Crystal  Space group  Method  B$_{0}$ [GPa]  experimental value
Zr-Mn compound ZrMn$_{2}$  R$\bar{3}$m, rhombohedral  DFT (r2SCAN)  73  ZrMn2 (P63/mmc): bulk modulus 150 GPa (powder, high-pressure X-ray diffraction)
La2InSb  Cmcm  DFT (r2SCAN)  50  -
Ag$_{2}$HgSiSe$_{4}$  I$\bar{4}$2m, tetragonal  DFT (r2SCAN)  53  -
2H-MoS2  P63/mmc  r²SCAN+D4  55  bulk modulus 53.4 GPa
KV$_{3}$O$_{7}$ (potassium vanadium oxide)  Pmmn, orthorhombic  r²SCAN+U  34  -
AgRhS$_{2}$ (silver rhodium sulfide)  P2$_{1}$/m, monoclinic  DFT (r2SCAN)  98  -
Rb$_{2}$MnF$_{8}$ (rubidium manganese fluoride)  Pnma, orthorhombic  r²SCAN+rVV10  28  -
CdInON  Pca2$_{1}$, orthorhombic  DFT (r2SCAN)  121  -
Hf$_{4}$C$_{3}$N  I4/mmm, tetragonal  DFT (r2SCAN)  256  -
Sc$_{2}$VTe$_{4}$ (scandium vanadium telluride)  Cm, monoclinic  DFT (r2SCAN)  47  -
GeAs2Te4  R-3m  DFT (r2SCAN)  27  -
In$_{4}$GeSb$_{2}$Te  I$\bar{4}$, tetragonal  DFT (r2SCAN)  43  -
Li2SrPbO4  I-42m  DFT (r2SCAN)  76  -
K$_{3}$I$_{2}$Br  P$\bar{3}$m1, trigonal  r²SCAN+rVV10  15  -
NaHf$_{3}$N$_{4}$ (sodium hafnium nitride)  P6$_{3}$/mmc, hexagonal  DFT (r2SCAN)  165  -
Sm$_{2}$(CN$_{2}$)$_{3}$  R$\bar{3}$c, rhombohedral  DFT (r2SCAN)  80  -